{"formula": "MnBi2Te4", "sg": "R-3m", "case": "sheet, 1 layer", "lab value": "MnBi2Te4 (R-3m): band gap = 0.06 eV (film, 2 layers, 7 eV laser ARPES)", "xc": "r²SCAN+rVV10", "remark": "not the ground state", "calculated band gap [eV]": 1.0}
{"formula": "YSc2AlN4", "sg": "Pmmm", "xc": "DFT (LDA)", "remark": "doubtful: the gap is so narrow that the bands may be crossed or inverted", "calculated band gap [eV]": 0.1}